Simulation summary

Si substituting for O (next to 3 Ga) in InGaZnO4 (space group R3m) (1 in 28) was studied in GGA-PBEsol, where its substitution energy equals 6.2 eV.

A neutral Co-on-Ti antisite (next to 4 Co, 1 Rh and 9 Ti) in Ti$_{4}$RhCo (space group No. 123) (24 atoms per supercell, pure elements as reference) was studied in optPBE-vdW, where its defect formation energy equals 0.9 eV.

Sc$_{4}$Co$_{3}$Zn (space group No. 123) was studied in r2SCAN+rVV10, where its density of states within about 0.4 eV of the Fermi level equals 0.507 states/eV per atom, its spin polarisation near the Fermi level equals 16.12 % and its largest spin moment on one atom equals 1.189 μB.

The (100) surface of Pb2SeTe (space group Pmn21) (11.4 Å film) was studied in GGA-PBEsol, where its calculated band gap equals 0.5 eV. Experiment gives bulk PbSe0.5Te0.5 (alloy, Fm-3m) a band gap of 0.3 eV (300 K, optical gap).

Within r2SCAN+rVV10, a neutral vacant Al site (next to 8 Al, 3 Nb and 1 W) in TiNb$_{2}$WAl$_{12}$ (space group No. 35) (cell size N$_{atoms}$ = 48) is found to have a density of states within about 0.4 eV of the Fermi level of 0.264 states/eV per atom.

A neutral vacant In site in AuAg$_{5}$In$_{2}$ (space group No. 55) (32 atoms per supercell, pure elements as reference) was studied in HSE06 hybrid DFT (remark: doubtful: it includes the strain energy of another functional's geometry), where its defect formation energy equals 0.9 eV.

Substitutional Cr on the B site in hexagonal magnesium boron nitride (substituted fraction x = 1/8) was studied in PBEsol+DMFT, where its largest lasting moment of a d shell in the paramagnet equals 3.087 μB and its largest instantaneous moment of a d shell equals 3.310 μB.

A two-dimensional (2D) nanosheet of Hf$_{2}$S$_{3}$Se (space group No. 164) (2L) was studied in r2SCAN+rVV10, where its electron affinity equals 5.2 eV.